When SrAgO₂ (#12) is calculated with r2SCAN+D4 (remark: doubtful), the mean electronic relative permittivity is 9.281 and the long-wavelength refractive index (mean over directions) is 3.046.
When barium tin oxide (#62) is calculated with r2SCAN+D3(BJ)-ATM (remark: doubtful: it includes the strain energy of another functional's geometry), the energy of formation is -2.3 eV per atom.
When Mn5SbAs4 (Immm) is calculated with HSE06, the energy of formation is -0.3 eV per atom.
Measurements on MgO2 (Pa-3) find an optical gap of 4.41 eV (nanostructure, UV-Vis absorption). When pyrite-type magnesium dioxide is calculated with HSE06, the theoretical band gap is 6.6 eV.